Calculated properties

r2SCAN+rVV10 predicts that LaNiCuGa (R3m) has a heat of formation of -0.4 eV/atom. PBEsol gives Ta₇Ni₆ (R3̄m, rhombohedral) a heat of formation of -0.3 eV/atom. PET-OMat-S (machine-learned potential) predicts that CoAuSn₆ (R3̄, rhombohedral) has a heat of formation of 0.0 eV/atom. r2SCAN predicts that SrLaZn₂Si₂ (P3̄m1, trigonal) has a heat of formation of -0.6 eV/atom. SevenNet-0 (machine-learned potential) predicts that IrRh₃ (Pmmm, orthorhombic) has a heat of formation of 0.0 eV/atom. GAM predicts that NaLiPb₂S₃ (Cm, monoclinic) has a heat of formation of -0.7 eV/atom. PBEsol predicts that Mg₅Zn (P6̄m2, hexagonal) has a heat of formation of 0.0 eV/atom. HSE06 predicts that vacancy-ordered double perovskite rubidium hexachlorozirconate (Fm3̄m, cubic) has a heat of formation of -2.1 eV/atom. SevenNet-l3i5 (machine-learned potential) predicts that Nb3W3Ga2 (R32) has a heat of formation of -0.1 eV/atom. N12 gives BaCuBiSe₃ (P2₁/m, monoclinic) (remark: doubtful: it includes the strain energy of another functional's geometry) a heat of formation of -0.8 eV/atom. LDA predicts that SrCoRuGe₂ (I4̄m2, tetragonal) (remark: doubtful: it includes the strain energy of another functional's geometry) has a heat of formation of -0.5 eV/atom. Experimentally, SrWO4 (tetragonal, I41/a) has a formation enthalpy of -1639.7 kJ/mol, or -2.8324 eV/atom (298 K). LDA predicts that SrWO₄ (strontium tungstate) (P2/c, monoclinic) has a heat of formation of -2.9 eV/atom. r2SCAN predicts that Al2GeSe (I-42d) has a heat of formation of -0.4 eV/atom. r2SCAN+D3(BJ) gives an atomically thin sheet of Na₂ZrCl₆ (sodium hexachlorozirconate) (R3̄, rhombohedral) (layer number N = 1) a heat of formation of -2.1 eV/atom. r2SCAN+D3(BJ) predicts that Hf2ZrTiTe8 (C2/m) has a heat of formation of -1.0 eV/atom. HSE06 gives thoreaulite (Ta₂SnO₆) a heat of formation of -2.6 eV/atom. HSE06 predicts that La2Ir3Hg (R-3m) has a heat of formation of -0.6 eV/atom. HSE06 gives MoRu2Si (P4/mmm) (remark: doubtful: it includes the strain energy of another functional's geometry) a heat of formation of -0.5 eV/atom. In the lab, Pd4S (P-421c) shows a formation enthalpy of -68 kJ/mol (298 K, thermochemical tables). LDA predicts that Pd₄S (tetrapalladium sulfide) (P4̄2₁c, tetragonal) (remark: doubtful: it includes the strain energy of another functional's geometry) has a heat of formation of -0.3 eV/atom. PBEsol gives ZrTaC₂ (Pmmn, orthorhombic) a heat of formation of -0.8 eV/atom. SCAN predicts that Ag2SiTe3 (Cmc21) (remark: doubtful: it includes the strain energy of another functional's geometry) has a heat of formation of -0.1 eV/atom. PBEsol gives CdZn3Se3Te (P3m1) a heat of formation of -0.5 eV/atom. PET-MAD-S 1.6 (machine-learned potential) gives VMoP₂ (P3̄m1, trigonal) a heat of formation of -0.8 eV/atom. PBEsol predicts that Ru₂BiO₆ (P3̄1m, trigonal) has a heat of formation of -1.1 eV/atom. r2SCAN+SOC predicts that Cd₃Se₂Te (Imm2, orthorhombic) (remark: doubtful: it includes the strain energy of another functional's geometry) has a heat of formation of -0.7 eV/atom. r2SCAN-L predicts that Sr3CaZr4N8 (C2/m) (remark: doubtful: it includes the strain energy of another functional's geometry) has a heat of formation of -1.3 eV/atom. rev-vdW-DF2 predicts that TiAu₂Zn₂ (Cmcm, orthorhombic) (remark: doubtful: it includes the strain energy of another functional's geometry) has a heat of formation of -0.3 eV/atom. PBEsol gives FeAu₅ (C2/m, monoclinic) a heat of formation of 0.1 eV/atom. Measurements on NiMoO4 (C2/m) find a formation enthalpy of -251.3 kcal/mol (298 K). BEEF-vdW gives alpha-nickel molybdate (C2/m, monoclinic) (remark: doubtful: it includes the strain energy of another functional's geometry) a heat of formation of -1.6 eV/atom. MS-PBEl predicts that AgPdAuSn₄ (P2/m, monoclinic) (remark: doubtful: it includes the strain energy of another functional's geometry) has a heat of formation of -0.3 eV/atom. r2SCAN predicts that Ir₃PtAl₄ (P4/mmm, tetragonal) has a heat of formation of -1.0 eV/atom. LDA gives Ta₂CrSe₄Te₂ (P3m1, trigonal) (remark: not the ground state; doubtful: it includes the strain energy of another functional's geometry) a heat of formation of -0.5 eV/atom.